Simulation summary

Crystal & Space group & System & Method & Result & expt. \\
\hline
chalcopyrite lithium selenoindate & I-42d, no. 122 & - & DFT (PBEsol) & theoretical min. direct gap 1.632 eV & LiInSe2 (Pna21): band gap 2.85 eV \\
cubic caesium lead bromide & Pm-3m, no. 221 & (001) in-plane biaxial strain of +1.5% & DFT (PBE) & V/N 44.4 Å3/atom & unstrained CsPbBr3 (Pm-3m): volume 40.45 Å³/atom (diffraction) \\
Pb2HfTiO6 & I4/m, no. 87 & (001) in-plane biaxial strain of +1.6% & PET-MAD-S 1.6+D3(BJ) (machine-learned potential) & strain-induced change in total energy 5.917 meV per atom; mean in-plane normal stress in the tension-positive convention 4.506 GPa & - \\
RhCuAl2 & P4/mmm, no. 123 & +2% biaxial strain in (001), no Poisson relaxation & DFT (PBEsol) & avg. NN distance r_NN 2.609 Å; distance from aluminum to the closest atom in its first coordination shell 2.608 Å; longest Al–X distance (X = first-shell neighbor) 2.612 Å & - \\